crystal & symmetry & system & method & remark & result & experiment \\
\hline
AcN & P63mc & -0.75% biaxial strain in the (0001) plane & PBEsol & - & lowest optical phonon at the zone centre (negative if imaginary) 58.10 cm⁻¹ & - \\
hexagonal lanthanum oxide & P$\bar{3}$m1 & (0001) biaxial strain, ε = +2% & PW91 & - & theoretical smallest direct gap 3.990 eV & La2O3 (C-form, Ia-3): optical gap = 5.6 eV (film, onset of strong absorption, UV absorption edge) \\
trigonal CuAlO$_2$ (copper aluminum oxide) & P3m1 & - & r2SCAN & - & lattice constant a 3.032 Å; lattice constant c 5.518 Å; density 4.630 g/cm³; mean distance to the nearest neighbour 1.818 Å & CuAlO2 (delafossite, R-3m): density = 5.06 g/cm³ \\
Ga2AlInO6 & R3 & -1% biaxial strain in the (0001) plane & GLLB-SC & - & theoretical band gap 4.72 eV & - \\
tetragonal Ni$_2$CuSn & P4/mmm & P4/mmm ordered phase, 67% dissimilar pairs & PBEsol & doubtful: it includes the strain energy of another functional's geometry & energy relative to the Fm-3m order 65.67 meV/atom & - \\
rhombohedral ScCu$_3$Se$_3$ & R$\bar{3}$ & (0001) biaxial strain, ε = +3% & r2SCAN & - & energy relative to the unstrained cell 12.93 meV/atom; mean in-plane stress, positive in tension 3.673 GPa & - \\
romarchite (tin monoxide) & - & - & PBE+D3(BJ) & - & lattice constant a 3.837 Å; lattice constant c 4.758 Å; density 6.387 g/cm³; mean distance to the nearest neighbour 2.241 Å; shortest distance from O to its first shell of neighbours 2.241 Å; longest distance from O to its first shell of neighbours 2.241 Å & a = 3.8, c = 4.84 Å, density = 6.4 g/cm³ (tetragonal, PbO (red) type, X-ray) \\
monoclinic Ga$_4$Al$_4$As$_7$Sb & Pm & -2% strain applied along the [001] axis & PBEsol & - & mean electron effective mass 0.06 m_e & - \\